## PbGe3O8 (Cmmm)
PBEsol results
remark: without LO-TO splitting
maximum zone-center phonon frequency (no LO-TO splitting): 775 1/cm

## tetragonal La₂RuAlO₆ (P4/mmm, No. 123)
MACE-MPA-0 (machine-learned potential) results
V/N: 11.9 Å³/atom

## orthorhombic Nb₃WO₈ (Cmmm, No. 65), (100) in-plane biaxial strain of +1.5%
SCAN results
theoretical bandgap: 0.00 eV

## orthorhombic Ga₄PAs₃ (Amm2, No. 38), (001) in-plane biaxial strain of -3%
PBEsol results
remark: without LO-TO splitting
maximum zone-center phonon frequency (no LO-TO splitting): 355 1/cm

## cubic Cs₂TlGaF₆ (Fm3̄m, No. 225)
PBE results
V/N: 20.4 Å³/atom

## L21 FeCo₂Ge
PBE results
softest optical mode frequency at q = 0 (negative if unstable): 200.7 1/cm

## tetragonal CaTiO₃ (P4mm, No. 99)
r²SCAN results
remark: without LO-TO splitting
maximum zone-center phonon frequency (no LO-TO splitting): 663 1/cm

## colquiriite-type LiCaCrF₆, applied [11̄00]–[0001] shear of +6.75%
HSE06 results
net magnetic moment μ: 0.33 μB per atom

## trigonal CdZnS₂ (P3m1, No. 156), uniaxial strain ε = -3.6% along [0001]
LDA results
V/N: 21.3 Å³/atom

## rhombohedral Mg₅S₃Se₂ (R3m, No. 160)
LDA results
electron effective mass m*: 0.21 m₀

## trigonal HgZn₃S₂Te₂ (P3m1, No. 156)
PET-OMat-S (machine-learned potential) results
V/N: 26.5 Å³/atom

## rhombohedral perovskite KNbO₃, (0001) in-plane biaxial strain of +1%
PBEsol results
V/N: 13.0 Å³/atom
expt.: unstrained KNbO3 (P4mm): volume 12.98 Å³/atom (diffraction)

## rhombohedral Bi₂S₃ (R3̄m, No. 166)
GW (G0W0 from PBE) results
theoretical bandgap: 0.86 eV
expt.: Bi2S3 (Pnma): band gap 1.28 eV

## trigonal ScInN₂ (P3m1, No. 156)
GW (G0W0 from PBE) results
theoretical E_g (direct): 2.020 eV

## rhombohedral Si₂GeSn (R3m, No. 160), (101̄0) in-plane biaxial strain of +1.5%
PET-MAD-S 1.6 (machine-learned potential) results
strain energy per atom: 4.999 meV atom⁻¹
mean in-plane stress (negative in compression): 2.078 GPa

## hexagonal BN, -4.5% (0001) biaxial strain, out-of-plane dimension fixed
LDA results
remark: doubtful
m_h* (harmonic average over directions): 0.898 m₀